Q: What does GGA-PBEsol give for Ba₃FeN₃ (No. 176) (-3% equibiaxial strain in (0001))?
A: The volume is 21.0 Å³ per atom.

Q: What does rSCAN give for Ag3SBr (R3)?
A: The electron effective mass is 0.22 electron masses.

Task: estimate the rev-vdW-DF2 result for Sn₃GeSe₄ (No. 8).
Answer: density 5.803 g/cm³, mean distance to the nearest neighbour 2.798 Å, lattice constant a 5.975 Å, lattice constant b 5.946 Å, lattice constant c 12.00 Å and β of the conventional cell 90.83 °

Q: What does GGA-PBEsol give for m-hafnium oxide (remark: doubtful: it includes the strain energy of another functional's geometry)?
A: The formation energy is -3.62 eV per atom.
In experiments on it, the formation enthalpy is -1145 kJ/mol, or -3.955 eV/atom (298 K, Barin thermochemical tables).

Q: What does GGA-PBEsol give for Ga3AlN3As (P3m1) (on the lattice of In3AlN3As)?
A: The mean distance to the nearest neighbour is 2.076 Å and the mean distance from the Ga site to its first shell of neighbours is 2.051 Å.

Task: estimate the GGA-PBEsol result for ScLuF6 (P2/m) (remark: doubtful).
Answer: electron effective mass 3.19 electron masses

Q: What does PBE+D3(BJ) give for potassium metaarsenate (KAsO₃) (No. 227) (8 GPa)?
A: The calculated smallest direct gap is 0.813 eV.

Task: estimate the vdW-DF-cx result for CuInO2 (R-3m) (on the lattice of CuRhO2) (remark: doubtful).
Answer: hole mass (harmonic mean over directions) 1.746 m_e

Q: What does GGA-PBEsol give for WMoO₆ (No. 103) (-0.75% uniaxial deformation along [001])?
A: The lattice constant a is 5.219 Å, the lattice constant c is 7.873 Å, the density is 5.820 g/cm³, the mean distance to the nearest neighbour is 1.819 Å, the shortest distance from W to its first shell of neighbours is 1.770 Å and the longest distance from W to its first shell of neighbours is 1.902 Å.

Task: estimate the optB88-vdW result for HfSSe (No. 156).
Answer: bulk modulus 39 GPa

Task: estimate the GGA-PBEsol result for SrCa₂Zr₂Nb₂O₁₂ (No. 166).
Answer: formation energy -3.11 eV per atom

Q: What does r²SCAN give for MoSiC₂ (No. 156)?
A: The density of states within about 0.4 eV of the Fermi level is 0.405 states/eV per atom.